Calculated properties

At the PBEsol level, GeSn5N8 [Pm] (remark: doubtful: the gap is so narrow that the bands may be inverted) shows a me* of 0.11 m₀. At the PET-OMAD-S (machine-learned potential) level, the CdZnTe2(11-20) surface [P3m1] (film 11.0 angstroms in thickness) shows a surface energy γ of 0.22 J m⁻². At the HSE06 level, FePCl [Pmn2_1] shows a calculated minimum direct band gap of 2.222 eV. According to r2SCAN, the (0001) surface of Ag3Cd [P63/mmc] (4.8 Å film) (remark: doubtful) has a density of states within about 0.2 eV of the Fermi energy of 0.401 states/eV per atom. According to HSE06@PBE, the ZB InP(110) surface (film 10.4 angstroms in thickness) has an IP of 5.57 eV. Experiment gives it an ionisation energy of 5.68 eV (single crystal, (110) face, photoelectric threshold). According to rev-vdW-DF2, ScGe2SbTe5 [P3m1] has a cell parameter a of 4.215 Å and a unit cell dimension c of 17.07 Å. At the TPSS level, AlB2-type YB2 [P6/mmm] shows a density of states within about 0.4 eV of the Fermi energy of 0.329 states/eV per atom. According to PBE+D3(BJ), a 2D sheet of 3R-TaS2 (1 layer thick) has a heat of formation of -1.08 eV atom⁻¹. At the PBE+D3(BJ) level, a (11-20) film of SrCd2Sb2 (about 9 Å thick, with As for the outermost Sb) shows an EA of 3.30 eV. At the HSE06@PBE level, a sheet of GaS [R-3m] (4 layers) shows a calculated E_gap of 2.56 eV. In experiments on GaS (3-layer polytype, R-3m), the band gap is 2.55 eV (film, room-temperature photoluminescence). At the PBE level, the (0001) surface of CaMg2Sb2 [P-3m1] (22.4 Å film) (remark: doubtful: it includes the strain energy of another functional's geometry) shows a surface energy γ of 0.60 J m⁻². At the r2SCAN level, the Ca2SeTe(11-20) surface [R3m] (film 9.5 angstroms in thickness) shows a mean nearest-neighbour (NN) spacing of 2.840 Å, a film thickness (nucleus to nucleus) of 7.871 Å and a smallest interatomic separation of 2.738 Å. According to WC, a thin film exposing the (110) face of TiAl (~10 Å slab cut parallel to the {100} planes of the cubic parent structure) has a density of states within about 0.2 eV of the Fermi energy of 0.909 states/eV per atom. At the PBE level, beta-MoSi2 [P6_222] shows a volume per atom of 13.5 Å^3/atom. Experiment gives MoSi2 (I4/mmm) a volume of 13.42 Å³/atom (diffraction). According to HSE06@PBE, the GaAlAsSb(11-20) surface [P3m1] (film 6.2 angstroms in thickness) has a calculated E_gap of 0.94 eV. At the revPBE level, Co2PtAl [Pmmm] (remark: doubtful: it includes the strain energy of another functional's geometry) shows a heat of formation of -0.24 eV atom⁻¹. According to MACE-MPA-0 (machine-learned potential), LaPt2GeSi [P4/nmm] has a volume per atom of 19.2 Å^3/atom. At the PBEsol level, the β-Si3N4(0001) surface [P6_3/m] (film 5.9 angstroms in thickness) shows a surface energy γ of 2.90 J m⁻². When Si3N4 (phase not stated) is measured, the mean surface energy is 1.8 J/m² (clean powder surface). At the PBE level, La4BiSb [I4mm] (remark: without LO-TO splitting) shows a top zone-centre optical mode of 124 cm^-1. At the PBEsol level, Te-site Br (BrTe) (next to 1 Hg and 3 Zn) in HgZn3S2Te2 [Cm] (12.5% Br-doped) shows a cell parameter a of 13.86 Å, a cell parameter along the b axis of 4.107 Å, a unit cell dimension c of 7.122 Å, an average distance from the dopant site to its 4 nearest neighbors of 2.739 Å and a lattice volume change on a per-atom basis of -0.042 %. According to optB86b-vdW, the Cd3S2Se(010) surface [Imm2] (film 6.3 angstroms in thickness) (remark: doubtful: it includes the strain energy of another functional's geometry) has a surface energy γ of 0.55 J m⁻². According to PBE, Al-site Sn (SnAl) (next to 1 Al and 3 Te) in a sheet of Al2TeSe (1 of 18 replaced) (remark: doubtful) has a net magnetic moment of the simulation cell (spin only) of 1 Bohr magnetons. At the PBE+D3(BJ) level, a sheet of NbWS4 [Cm] (2 layers) shows a cleavage energy Ecl of 0.62 J m⁻². According to PBE, the Ni(001) surface [Fm-3m] (film 5.2 angstroms in thickness) (remark: doubtful: it includes the strain energy of another functional's geometry) has a surface energy γ of 2.22 J m⁻². Experimentally, Ni (Fm-3m) has a mean surface energy of 2.28 J/m².